With r2SCAN+D3(BJ), we obtain for PtSe2 [R-3m] (remark: without LO-TO splitting) a top optical phonon of 231 cm⁻¹. With r2SCAN+rVV10, we obtain for Sn2Ge3SeTe4 [R3m] (-2.4% biaxial strain in the (11-20) plane, other dimensions held) an energy relative to the unstrained cell of 10.04 meV/atom and a mean in-plane stress, positive in tension of -2.557 GPa. With HSE06+D3, we obtain for CO2 [R-3m] a calculated band gap of 8.37 eV. With HSE06 hybrid DFT, we obtain for Co3Ni [P-6m2] a volume of 11.4 Å³ per atom. Calculations on K4SeSO6 [P3m1] (-2% biaxial strain in the (0001) plane) with DFT-LDA yield a volume of 16.6 Å³ per atom. With vdW-DF3-opt2, we obtain for GaTlSSe [P6_3mc] a volume of 26.0 Å³ per atom. With r2SCAN meta-GGA, we obtain for GaMo2C [P-6m2] a density of states within about 0.2 eV of the Fermi level of 0.565 states/eV per atom, a mean Fermi velocity of 3.868 10⁵ m/s, a Drude plasma energy (mean over directions) of 4.545 eV, a Drude plasma energy (in the basal plane) of 5.083 eV, a Drude plasma energy (along c) of 3.207 eV and a resistivity times mean free path, ρλ (mean over directions) of 11.02 10⁻¹⁶ Ω m². Experimentally, Ba2As (I4/mmm) has a volume of 38.07 Å³/atom (diffraction). Calculations on Ba2As [I4/mmm] with MACE-MPA-0 (machine-learned potential) yield a volume of 38.8 Å³ per atom.